Simulation summary

formula & symmetry & case & functional & remark & result & lab value \\
\hline
Mg3Sb2 & P-3m1 & - & AM05 & - & formation enthalpy -0.34 eV atom⁻¹ & formation enthalpy = -68.1 kcal/mol, or -0.591 eV/atom \\
thortveitite-type indium germanate & - & - & DFT (r2SCAN) & - & theoretical lowest direct band-gap energy E$_{dir}$ 2.390 eV & band gap = 4.43 eV \\
Mo1 Si4 Ti3 & Pm, no. 6 & - & DFT (PBE) & - & lattice parameter a 4.975 Å; lattice constant b 3.669 Å; length of lattice vector c 6.434 Å; volumetric mass density 4.976 g/cc; average nearest-neighbor distance 2.475 Å; lattice parameter β (conventional cell) 90.61 ° & - \\
Mn3Co3Sn2 & P4mm & +0.75% uniaxial strain along [100] & DFT (PBEsol) & not the ground state & mean density of states in a window of roughly ±0.2 eV centred on E$_F$ 1.141 states/eV per atom; spin polarisation near the Fermi level -29.06 %; maximum site-projected spin moment 2.650 μB; elastic strain energy 0.287 meV atom⁻¹; stress along the uniaxial loading direction (positive for tension) 0.872 GPa & - \\
Al2 In1 N6 Sc3 & Cm, no. 8 & -1.5% (001) biaxial strain & SevenNet-l3i5 (machine-learned potential) & - & mean atomic volume 10.6 Å3/atom & - \\
In4 N3 P1 & P$\bar{4}$3m, no. 215 & - & optB88-vdW & - & formation enthalpy 0.05 eV atom⁻¹ & - \\
beta-Pb$_3$P$_2$O$_8$ & - & +1% (11$\bar{2}$0) biaxial strain & HSE06@PBE & - & theoretical band gap 4.54 eV & - \\
orthorhombic perovskite strontium hafnate & Pnma, no. 62 & +1.2% (001) biaxial strain & PET-OMat-S (machine-learned potential) & - & elastic strain energy 3.509 meV atom⁻¹; average in-plane stress (tensile positive) 3.316 GPa & - \\
Al1 Na1 O4 Si1 & P6$_3$, no. 173 & - & DFT (PBE) & doubtful & hole effective mass (harmonic mean over directions) 1.944 mₑ & - \\
PTO & - & atomically thin sheet & DFT (PBEsol) & doubtful: the cell may not be fully relaxed & CBM effective mass 2.79 mₑ & - \\
Pt1 Si1 Ti1 & F$\bar{4}$3m, no. 216 & uniaxial ε_[001] = +1%, ε$_⊥$ = 0 & DFT (PBE) & without LO-TO splitting & highest-frequency Γ mode without LO–TO splitting 279 cm^-1 & - \\
RhCo6 & Cmcm & - & DFT (PBEsol) & - & mean atomic volume 11.6 Å3/atom & - \\
Co1 Mn2 Pd1 & P4/mmm, no. 123 & - & DFT (r2SCAN) & doubtful & spin polarisation near the Fermi level -27.02 % & - \\
Ir2Ni2SiGe3 & Pm & at 16 GPa & DFT (PBEsol) & - & longest Ge bond length in the first coordination shell 2.710 Å; dilatation ΔV/V -7.205 % & - \\
ordered BaZr$_{0.5}$Ti$_{0.5}$O$_3$ & Amm2, no. 38 & -1% (100) biaxial strain & HSEsol & - & theoretical band gap 4.21 eV & unstrained BaZr0.5Ti0.5O3 (alloy, Pm-3m): band gap = 3.3 eV (diffuse reflectance) \\
211 MAX phase Nb$_2$AlC & - & at 3 GPa & DFT (PBEsol) & - & mean density of states in a window of roughly ±0.2 eV centred on E$_F$ 0.395 states/eV per atom & - \\